DFT results

compound; space group; observed; method; remark; result
In₃Au₇; P1̄, triclinic; -; r²SCAN; -; D(EF) with spin-orbit interaction 0.31 per eV per atom
OsY₂B₆; Pbam, orthorhombic; -; r²SCAN; -; formation energy from the elements -0.7 eV/atom
Nd₂CuS₂O₁₄Te₂; P1̄, triclinic; -; r²SCAN+U; 4f levels left out; theoretical band gap 2.7 eV
Zn₄Ag₃Mg₂; C2/m, monoclinic; -; r²SCAN; -; "absorptive part of the interband relative permittivity at 0.5 eV 83; absorptive part of the interband relative permittivity at 0.75 eV 40; absorptive part of the interband relative permittivity at 1 eV 32; absorptive part of the interband relative permittivity at 1.25 eV 34; absorptive part of the interband relative permittivity at 1.5 eV 28; absorptive part of the interband relative permittivity at 2 eV 20"
Hf2ZrPd4Si4; Immm; -; r²SCAN; -; "reflectivity for light of wavelength 450 nm 49 %; reflectivity for light of wavelength 550 nm 46 %; reflectivity for light of wavelength 633 nm 50 %; reflectivity for light of wavelength 650 nm 51 %"
Y₃La₄; Immm, orthorhombic; -; r²SCAN; -; volumetric mass density 5.34 g/cc
Nb₅TiC₅; C2/m, monoclinic; -; r²SCAN; -; "small-sphere absorption in water over the 400–700 nm range 13 μm²/μm³; small-sphere absorption in water over the 700–1350 nm range 5.1 μm²/μm³"
InAuMgCa; Cmc2₁, orthorhombic; -; r²SCAN; -; bulk modulus 57 GPa
Mg₂LaH₇; P4₁2₁2, tetragonal; density = 3.349 g/cm³; r²SCAN; -; "energy above the convex hull 0.0 meV per atom; cohesive energy (E_coh) 2.80 eV/atom; volumetric mass density 3.38 g/cc"
SrMg(CO3)2; R-3; -; r²SCAN; -; "energy above the convex hull 10 meV per atom; cohesive energy (E_coh) 5.91 eV/atom; volumetric mass density 3.36 g/cc"
Pt₃RuY₄; P4/mmm, tetragonal; -; r²SCAN; -; "avg. Bader vol. (Y) 14.3 Å^3; avg. Bader vol. (Ru) 25.7 Å^3; avg. Bader vol. (Pt) 27.4 Å^3"
Cu₄Mn₃Ge₂; P6̄2m, hexagonal; -; r²SCAN; -; "Mn magnetic moment 3.62 μ_B; Ge magnetic moment -0.12 μ_B"
AsP; P3̄m1, trigonal; -; r²SCAN+rVV10; -; "As 4s orbital occupancy per atom 1.8; normalized first moment of the occupied As 4s projected density of states about EF -11.33 eV; As 4p orbital occupancy per atom 3.1; normalized first moment of the occupied As 4p projected density of states about EF -4.65 eV; P 3p orbital occupancy per atom 3.3; normalized first moment of the occupied P 3p projected density of states about EF -4.34 eV"
HgPbTl₂Br₄; C2/m, monoclinic; -; r²SCAN+rVV10; -; "energy above the convex hull 41 meV per atom; cohesive energy (E_coh) 2.65 eV/atom; volumetric mass density 7.21 g/cc; E_form (SOC) -0.759 eV/atom"
KNaPb2F6; P21/c; -; r²SCAN; -; "absolute value of the nuclear quadrupole coupling constant of sodium 2.11 MHz; highest ν_NQR(Na) 1.13 MHz; Vzz(Pb) -6.74 ×10²¹ V/m²; EFG asymmetry (Pb) 0.47"
PdRhP; Pnma, orthorhombic; -; r²SCAN; -; density of states at the Fermi energy 0.18 per eV per atom
Fe₂Sr₃O₅; Immm, orthorhombic; -; r²SCAN+U; -; "dE_g/dP -22.1 meV/GPa; theoretical change in band gap per unit volumetric strain 2.29 eV; theoretical slope of the minimum direct gap vs. ln(V/V0) 1.98 eV; d ln μ/d ln V of the magnetic moment μ 0.09; bulk modulus (K) 103 GPa"
Ni₂CaSi; R3̄m, rhombohedral; -; r²SCAN; -; "avg. Bader vol. (Ca) 14.4 Å^3; avg. Bader vol. (Ni) 17.1 Å^3; avg. Bader vol. (Si) 18.8 Å^3"
InSn2Bi; Pmmn; -; r²SCAN+rVV10; -; "stiffness coefficient c44 24.6 GPa; stiffness coefficient c55 13.3 GPa; stiffness coefficient c66 22.6 GPa"
RhNiY₆; Pmc2₁, orthorhombic; -; r²SCAN; -; formation energy from the elements -0.4 eV/atom
Cu₂SrTe₂; P3̄m1, trigonal; -; r²SCAN+rVV10 shifted to the HSE06 gap; -; "theoretical E_onset − Eg 0.56 eV; photon energy hν at the 10 per micron onset of direct absorption 2.89 eV; direct absorption coefficient at 589 nm 0.12 per μm; photovoltaic efficiency limit of a 0.5 μm film from direct optical transitions 12.6 %"
PdRh₃Ge₄; Pm, monoclinic; -; r²SCAN; -; stiffness coefficient c46 -2.7 GPa
RhSc₃O; Cmcm, orthorhombic; -; r²SCAN; -; "Vzz(Rh) -4.83 ×10²¹ V/m²; EFG asymmetry (Rh) 0.99; Vzz(O) 1.68 ×10²¹ V/m²; EFG asymmetry (O) 0.29; absolute value of the nuclear quadrupole coupling constant of oxygen 1.04 MHz; highest ν_NQR(O) 0.307 MHz"
Rb3Pb2US6; C2/m; -; r²SCAN+rVV10; -; "electron effective mass at 6° from c* 2.8 m_e; electron effective mass along a direction 6° from [100] 5.0 m_e; effective mass of electrons along the crystallographic b axis 6.5 m_e"
Sn₃Cu₈Mg; P3m1, trigonal; -; r²SCAN; -; "absorptive part of the interband relative permittivity at 0.5 eV 123; absorptive part of the interband relative permittivity at 0.75 eV 86; absorptive part of the interband relative permittivity at 1 eV 62; absorptive part of the interband relative permittivity at 1.25 eV 51; absorptive part of the interband relative permittivity at 1.5 eV 43; absorptive part of the interband relative permittivity at 2 eV 24"
Ba2Pd2Bi; Immm; -; r²SCAN+rVV10; -; "Vzz(Ba) 8.46 ×10²¹ V/m²; EFG asymmetry (Ba) 0.49; absolute value of the nuclear quadrupole coupling constant of barium 48.3 MHz; highest ν_NQR(Ba) 25.1 MHz; Vzz(Pd) 12.9 ×10²¹ V/m²; EFG asymmetry (Pd) 0.22"
HfPdPtZn; I-4m2; -; r²SCAN; -; "Fermi-level DOS projected onto Hf 5d orbitals (per eV per Hf atom) 0.28; Fermi-level DOS projected onto Pd 4d orbitals (per eV per Pd atom) 0.20; Fermi-level DOS projected onto Pt 5d orbitals (per eV per Pt atom) 0.12; Fermi-level DOS projected onto Zn 3d orbitals (per eV per Zn atom) 0.005"
AlAu₅Pd₂; Pbam, orthorhombic; -; r²SCAN; -; "absorptive part of the interband relative permittivity at 0.5 eV 121; absorptive part of the interband relative permittivity at 0.75 eV 57; absorptive part of the interband relative permittivity at 1 eV 36; absorptive part of the interband relative permittivity at 1.25 eV 22; absorptive part of the interband relative permittivity at 1.5 eV 15; absorptive part of the interband relative permittivity at 2 eV 11"
palladium ditelluride (PdTe₂); Pa3̄, cubic; PdTe2 (P-3m1): band gap = 0 eV (a metal, no gap); HSE; -; theoretical SOC-corrected band gap 0.00 eV
BaZn2GeSi; I4mm; -; r²SCAN; -; "real part of the dielectric function at 633 nm 7.9; imaginary relative permittivity (2nk) at 633 nm 23"
Al₄AuRhSr₂; Amm2, orthorhombic; -; r²SCAN; metallic, and in good metals electrons carry most of the heat; "B/G ratio 1.61; longitudinal wave speed cL 4.46 km s⁻¹; transverse acoustic velocity 2.60 km s⁻¹; average sound speed v_avg 2.88 km s⁻¹; characteristic Debye temperature Θ 303 K; κph,min 0.67 W/m-K"
ZnZr₃O; Cmcm, orthorhombic; -; r²SCAN; -; atomic volume 17 Å³/atom